Crystal  Symmetry  System  Method  Remark  Result  measured
MoRh6Ga  P4/mmm  +2.4% uniaxial strain along [100]  DFT (r2SCAN)  -  density of states within about 0.2 eV of the Fermi energy 0.629 states/eV per atom; σ (uniaxial, tension positive) 7.962 GPa  -
C2As2F12N2Te4  P2_1/c  at 2 GPa  HSE06+D3  -  computed smallest direct gap 2.122 eV  -
K3Li2Nb5O15  P4/mbm  -  DFT (r2SCAN)  -  m_e* 0.54 mₑ  -
Lu2NO  Fd-3m  -  BEEF-vdW  doubtful: it includes the strain energy of another functional's geometry  E − E(R-3m ordering) 0.334 meV/atom  -
Zr2MnIn  P4/mmm  -  DFT (r2SCAN)  doubtful: differences from other cells or methods may come from unequal k-meshes, smearings or other settings  Voigt–Reuss–Hill shear modulus 46.74 GPa; Young's modulus E in the Hill approximation 124.7 GPa; elastic tensor component C44 44.21 GPa  -
In2GaAlP4  R3m  -0.8% biaxial strain in the (0001) plane  PBE0  -  computed band gap 2.4 eV  unstrained Al0.25Ga0.25In0.5P (alloy, F-43m): band gap 2.25 eV (disordered alloy, at direct-indirect crossover composition)
In8N4P2SbAs  Cm  -  DFT (r2SCAN)  -  atomic volume 21 A^3/atom  -
Na2CoSnSe4  I-4  -  DFT-PBEsol  -  mass density 4.165 g/cm^3; mean nearest-neighbour distance 2.509 Å; a 6.774 Å; length of lattice vector c 9.375 Å; mean Co-site bond distance (CN = 4) 2.332 Å  -
AgIn2AsSe2  I-4m2  -  r2SCANh  -  atomic volume 28 A^3/atom  -
B2Cl3I3  P-6  -  PET-OMAD-S+D3(BJ) (machine-learned potential)  -  min. optical phonon freq. at Γ (imag. as negative) 31.34 cm-1  -
TiNbN2  P4/mmm  +1.6% biaxial strain in the (001) plane  hybrid DFT (HSE06)  -  atomic volume 10 A^3/atom  -
Sr2SnO4  P21/c  -0.8% uniaxial strain along [010]  DFT-PBEsol  -  computed smallest direct gap 2.395 eV  unstrained Sr2SnO4 (Cmce): optical gap 4.6 eV (roughly, at an unstated temperature, by optical absorption)
Ba3Ge2Si2  Immm  at 6 GPa  DFT (r2SCAN)  -  a 4.017 Å; lattice constant b 4.904 Å; length of lattice vector c 18.62 Å; mass density 5.555 g/cm^3; mean nearest-neighbour distance 2.789 Å; smallest first-neighbour distance of silicon 2.349 Å  -
Zr4N3  Cmmm  -  hybrid DFT (HSE06)  -  density of states within about 0.2 eV of the Fermi energy 0.307 states/eV per atom  -
Zr2PtPdGa2  P-6m2  -  SevenNet-l3i5 (machine-learned potential)  -  Voigt–Reuss–Hill shear modulus 28.19 GPa; Young's modulus E in the Hill approximation 79.05 GPa; elastic tensor component C11 223.3 GPa; elastic tensor component C12 154.1 GPa; elastic tensor component C13 105.6 GPa; elastic tensor component C33 128.6 GPa  -
CdSiO3  R-3  on the lattice of ZnSiO3  DFT (r2SCAN)  -  computed band gap 4.3 eV  unstrained CdSiO3 (P21/c): band gap 5.1 eV (powder, 10 K, synchrotron UV-VUV luminescence excitation edge)